DFT results

PET-OMat-S (machine-learned potential) predicts that rhombohedral Pb3Sn2SeTe4 (R-3m) ((11-20)-plane biaxial strain: -0.8%) has a V/N of 33.0 Å^3/atom. MACE-MPA-0 (machine-learned potential) gives Mg6NiPtPd4 (I4/mmm) (remark: doubtful: it relaxed to a cell whose proportions differ from the given one's by over 8%) a V/N of 15.7 Å^3/atom. PBEsol predicts that cubic ScNbRu4 (F-43m) has a V/N of 15.5 Å^3/atom. r2SCAN predicts that cubic Ba2ZnSeO6 (Fm-3m) ((001)-plane biaxial strain: +2.4%) has a V/N of 12.9 Å^3/atom. PBEsol gives monoclinic Al2In (C2/m) a V/N of 19.7 Å^3/atom. Experimentally, Au (Fm-3m) has a volume of 16.88 Å³/atom (293 K, diffraction). PET-OMAD-S (machine-learned potential) predicts that cubic gold (Au) (Fm-3m) has a V/N of 16.9 Å^3/atom. WC gives orthorhombic CaPtGeSi2 (Fmm2) a V/N of 18.4 Å^3/atom. r²SCAN+rVV10 gives orthorhombic CoBiTe (Pmn21) a V/N of 22.0 Å^3/atom. PBEsol predicts that rhombohedral Cu3SeS (R3) has a V/N of 15.3 Å^3/atom. r2SCAN predicts that Zn2Cd2SeTe3 (Amm2) has a V/N of 30.2 Å^3/atom. HSE06 predicts that tetragonal BeCdGe2As4 (I-4) (+2% uniaxial strain parallel to [001]) has a V/N of 22.6 Å^3/atom. In experiments on ZnSe (F-43m), the volume is 22.55 Å³/atom (diffraction). LDA gives sphalerite zinc selenide a V/N of 21.5 Å^3/atom.